Calculated properties

Rb2UF6 in P-62m / SevenNet-0 (machine-learned potential) / atomic volume: 17.5 Å³/atom [experimental value: Rb2UF6 (Cmcm): volume = 17.70 Å³/atom (diffraction)]
MnPt9Au2 in P4/mmm / DFT-LDA / D(E) averaged from about 0.4 eV below to about 0.4 eV above E_F: 1.006 states/eV per atom / electron spin polarization in an energy window around E_F: 11.32 % / maximum atom-resolved spin moment: 3.385 μ_B
Ga3Al5PAs7 in Pm, +1.6% uniaxial strain along [001] / DFT (PBEsol) / m_e*: 0.12 m₀
CuGe2SeTe2 in Imm2 / DFT (r2SCAN) / mass density: 5.839 g/cm3 / average nearest-neighbor distance: 2.519 angstrom / a-axis length: 4.056 angstrom / b: 16.07 angstrom / lattice parameter c: 4.739 angstrom / mean distance d_avg of the 6 nearest atoms from the Cu site: 2.905 angstrom